DFT results

[PBE] SrCaRu2O6 in I-42m, #121, -2.4% biaxial strain in the (001) plane: cell volume per atom = 11.7 A^3/atom
[revTPSS] Sn4SeTe3 in P4/mmm, #123: theoretical E_gap = 0.00 eV
[PBE] GeSi2O6 in C2, +4.5% shear strain between [100] and [010] (remark: doubtful): directionally averaged hole effective mass (harmonic mean) = 3.533 mₑ
[HSE06] HfZr4S5Se5 in P3m1, #156: theoretical E_gap = 0.83 eV
[r2SCAN] NiCr2S4 in Fd-3m (remark: doubtful): total magnetic moment per atom = 0.59 μ_B/atom
[RPBE] GeSiO4 in Cmmm, +2% biaxial strain in the (100) plane: theoretical E_gap = 1.88 eV
[HSE06@PBE] CdH2O2 in P-3m1, +3% uniaxial strain along [11-20]: theoretical E_gap = 3.22 eV; vs lab value: CdH2O2 (P-3m1): band gap = 4.45 eV (nanostructure, 40 nm, optical absorption)
[r2SCAN] Sn3Zn2S5 in I4/mmm, #139 (remark: without LO-TO splitting): top zone-centre optical mode = 311 cm^-1
[PBEsol] TiCr3O6 in R3, #146, -1% uniaxial strain along [1-100]: cell length c = 13.88 Å, crystallographic density Dx = 5.246 g cm⁻³, average distance from each atom to its closest neighbor = 1.944 Å, minimum first-shell coordination distance d_min of Cr = 1.940 Å, maximum first-shell bond length around chromium = 2.015 Å, mean lateral strain ε_lat = 0.352 %
[PBEsol] Ti2VCN2 in P-3m1, #164 (remark: doubtful: it includes the strain energy of another functional's geometry): E_f = -1.32 eV atom⁻¹
[PET-OMat-S (machine-learned potential)] ScTaPd6 in P4/mmm, #123, +1.5% uniaxial strain along [110]: cell volume per atom = 15.9 A^3/atom
[r2SCAN] Ta3Nb2VN6 in P3, #143, -1.2% biaxial strain in the (0001) plane: density of electronic states g(E) within roughly 0.4 eV on either side of the Fermi level = 0.135 states/eV per atom, energy difference ΔE with respect to the unstrained lattice = 6.888 meV/atom, ⟨σ∥⟩ (tension positive) = -8.453 GPa
[PET-OMat-S (machine-learned potential)] Ga3AlP2As2 in Fmm2, #42: E_f = -0.41 eV atom⁻¹
[TPSS] In3AlN4 in Cm, #8, -1.5% biaxial strain in the (001) plane (remark: doubtful: the gap is so narrow that the bands may be inverted): directionally averaged hole effective mass (harmonic mean) = 0.122 mₑ
[PBE0@PBE] SnBr2 in Pnma, #62: theoretical minimum direct band gap = 4.322 eV; vs lab value: band gap = 3.4 eV
[PBE] SrBiCuO3 in Cmcm: directionally averaged hole effective mass (harmonic mean) = 1.353 mₑ
[PET-OMat-S (machine-learned potential)] SnGe3O8 in Cmmm, #65, +1.2% uniaxial strain along [010]: cell volume per atom = 10.6 A^3/atom
[PBEsol] Fe3NiN in Pm-3m, at 4.5 GPa: total DOS at the Fermi energy = 1.331 states/eV per atom, near-EF spin polarization = -43.03 %, largest local spin magnetic moment μ_spin = 1.838 μ_B
[PBE+D3] MgZn3O4 in Pmn21 (remark: doubtful: it includes the strain energy of another functional's geometry): E_f = -1.75 eV atom⁻¹
[PET-OMat-S+D3(BJ) (machine-learned potential)] In2Ga2Se3Te in P3m1, #156: cell volume per atom = 28.2 A^3/atom
[PBEsol] CuAu-ordered InGaP2 in P-4m2: cell volume per atom = 22.6 A^3/atom
[PBE0@PBE] K2WO4 in C2/m, #12, +1.6% biaxial strain in the (001) plane: theoretical minimum direct band gap = 7.124 eV
[r2SCAN] InZnVO4 in P2221, #17: theoretical Eg sampled on the k-grid (possibly larger than the full-zone gap, set to 0 when less than 0.1 eV) = 0.64 eV
[PET-OMat-S (machine-learned potential)] FeMnGe in P63/mmc, #194: E_f = -0.07 eV atom⁻¹